First-principles data

Task: estimate the vdW-DF-C09 result for MgSe2Te3Zn4 in R3m, no. 160 (uniaxially strained by +2% along [11-20], zero transverse strain).
Answer: computed VBM–CBM gap 0.67 eV

Task: estimate the HSE06 result for Pt3ReSc2Si4 in P-4m2, no. 115.
Answer: E_form -0.97 eV/atom

Task: estimate the rMS-RPBEl result for S3Zr in Cmcm, no. 63 (under 3 GPa).
Answer: effective mass of electrons 0.74 m0

Q: What does DD-RSH-CAM give for S in C2/c, no. 15 (strained +3% in shear between [010] and [001])?
A: The computed smallest valence-to-conduction band gap at the same k-point is 3.530 eV.

Q: What does HSE06 give for Br6In2KSc in R3, no. 146 (under 6 GPa)?
A: The computed VBM–CBM gap is 2.97 eV.

Task: estimate the HSE06 result for YS in Fm-3m (on the lattice of LaS).
Answer: elastic stiffness constant C44 17.89 GPa, Hill-averaged Poisson ratio 0.244, aggregate compressional wave velocity V_P 4.244 km/s, transverse sound velocity v_t of the polycrystalline aggregate 2.468 km/s and Θ_D (elastic) 278.4 K
In experiments on unstrained YS (Fm-3m), the C44 is 30 GPa, the Poisson's ratio is 0.284 (single crystal, isotropic average of ultrasonic single-crystal elastic constants), the longitudinal speed of sound is 5.794 km/s (single crystal, isotropic average of ultrasonic single-crystal elastic constants) and the Debye temperature is 358 K (single crystal, calorimetric, low-temperature specific heat). In experiments on unstrained YS (NaCl type, Fm-3m), the transverse speed of sound is 3181 m/s (polycrystal).

Q: What does rVV10 give for C6H7N3O3 in P21/c (+1.6% biaxial strain in the (001) plane)?
A: The hole effective mass (harmonic mean over directions) is 5.138 m0, the E_strain is 0.452 meV/atom and the average in-plane normal stress (+ tensile, − compressive) is 0.517 GPa.

Q: What does r2SCAN give for AgF6Na2Tl in R3, no. 146 (under 2.5 GPa)?
A: The volume is 14.0 Å^3/atom.